Calculated properties

Nb2C (niobium hemicarbide) in P-3m1 was studied in r²SCAN, where its average volume per atom equals 14.1 Å3/atom.

Within GGA-PBEsol, K3 Na5 S4 in P-43m (remark: doubtful: the cell and its end members may not have kept one structure) is found to have a mixing energy relative to Na2S and K2S in the Fm-3m structure of 47.94 meV per atom.

Within GGA-PBEsol, TaNbMo2 in P4/mmm (remark: without LO-TO splitting) is found to have a highest Γ-point phonon frequency of 260 cm^-1.

Within GGA-PBEsol, cubic cadmium difluoride ((001)-plane biaxial strain: +1.6%) is found to have a lowest ω_opt(Γ) (< 0 if imaginary) of 201.1 cm^-1.

Al1 N3 Sc2 in P-3m1 ((10-10)-plane biaxial strain: +3%) was studied in PET-OMat-S (machine-learned potential), where its average volume per atom equals 11.0 Å3/atom.

Within PET-OMAD-S (machine-learned potential), Ru in Fm-3m is found to have a bulk modulus B of 327 GPa. Experimentally, Ru (P63/mmc) has a bulk modulus of 320.8 GPa (298 K, isothermal).

Within WC, Ag1 Cu1 Ge2 in P-3m1 is found to have a near-Fermi-level density of states (DOS, window half-width ≈ 0.2 eV) of 0.355 states/eV per atom and a mean carrier speed at the Fermi energy of 9.235 10⁵ m/s.

Within RPBE, C in Fd-3m (+1.6% uniaxial strain along [001]) is found to have an average volume per atom of 5.9 Å3/atom. Experimentally, unstrained C (Fd-3m) has a volume of 5.67 Å³/atom (313 K, diffraction).

rock-salt zirconium(IV) carbide in Fm-3m was studied in LDA, where its average volume per atom equals 12.4 Å3/atom. As measured, it has a volume of 12.98 Å³/atom (298 K, diffraction).

C1 N2 Nb1 Zr2 in I4mm was studied in optB86b-vdW, where its near-Fermi-level density of states (DOS, window half-width ≈ 0.2 eV) equals 0.323 states/eV per atom.

Cu2O in Pn-3m (+1.5% uniaxial strain along [001]) was studied in PBE+D3(BJ), where its ΔE vs. the undeformed cell equals 0.169 meV per atom and its uniaxial stress (tension positive) equals 0.277 GPa.

Within r²SCAN, Ir (iridium) is found to have a resistivity ρ at 300 K of 4.7 μΩ cm. In experiments on it, the resistivity is 4.7 μΩ cm (polycrystal, 273 K, handbook value).